Calculated properties

trinickel aluminide (P-6m2) by PBEsol → c-axis Drude plasma frequency 4.324 eV, (ρλ)_avg over directions 7.549 10⁻¹⁶ Ω m², ρλ figure of merit for basal-plane transport 6.466 10⁻¹⁶ Ω m², ρλ figure of merit for c-axis transport 11.35 10⁻¹⁶ Ω m²
TiSi2GeO8 (P-1), at the lattice parameters of SnSi2GeO8 by GW (G₀W₀@PBE) → calculated band gap Eg 3.56 eV
Sn5In2 (C2/m) by PBE → formation energy per atom 0.04 eV/atom
ordered Ta0.5Nb0.5As0.5P0.5 (Imm2), -0.8% [010] uniaxial strain by WC → DOS within ~0.2 eV of EF 0.146 states/eV per atom
ordered Hf0.5Zr0.5N (P4/mmm), -1% biaxial strain parallel to (001) by PET-MAD-S 1.6 (machine-learned potential) (remark: without LO-TO splitting) → highest optical phonon frequency at Γ 519 1/cm
AlTl3 (P-6m2) by PET-OMat-S (machine-learned potential) → formation energy per atom 0.14 eV/atom
vanadyl arsenate (P-1), +3% biaxial strain parallel to (001) by vdW-DF2 → atomic volume 16.6 Å^3/atom; vs measured: unstrained VAsO5 (P21/c): volume = 11.92 Å³/atom (298 K, diffraction)
Ca7Ni4Sn13 (P4/m) by PBE → cell length a 11.28 Å, cell parameter along the c axis 4.622 Å; vs measured: a = 11.2, c = 4.594 Å (diffraction)
tetragonal BaC2 (I4/mmm) by HSE06@PBE → calculated minimum direct band gap 3.185 eV
beta-nickel diarsenide, -0.8% biaxial strain parallel to (001) by r2SCAN → distance from arsenic to the furthest atom in its first coordination sphere 2.450 Å, out-of-plane strain normal to (001) 0.750 %
ordered SrHf0.5Zr0.5O3 (C2/m) by optB88-vdW → me* 0.63 m0
ordered YIn1.5Al0.5N3 (Cm), at the lattice parameters of Y2Sc3AlN6 by revTPSS → me* 0.10 m0
PbSnSi6 (P-42m) by LDA → atomic volume 23.2 Å^3/atom
ordered Ba0.5Ca0.5Hf0.5Zr0.5O3 (I-4), -1% biaxial strain parallel to (100) by PBE0@PBE → calculated band gap Eg 6.40 eV
ordered Ba0.5Sr0.5ZrO3 (Fm-3m), at p = 4 GPa by vdW-DF → hole effective mass (harmonic mean over directions) 1.232 m0
ordered Ta0.5Nb0.5Sb (Imm2) by SevenNet-l3i5 (machine-learned potential) (remark: doubtful: it relaxed to a cell whose proportions differ from the given one's by over 8%) → VRH shear modulus G 28.91 GPa, Hill-averaged Young's modulus 80.55 GPa, isotropic Poisson ratio (VRH) 0.393, isotropic aggregate VP 4.031 km/s, S-wave velocity of the polycrystalline material 1.692 km/s, elastic Debye temperature θD 205.6 K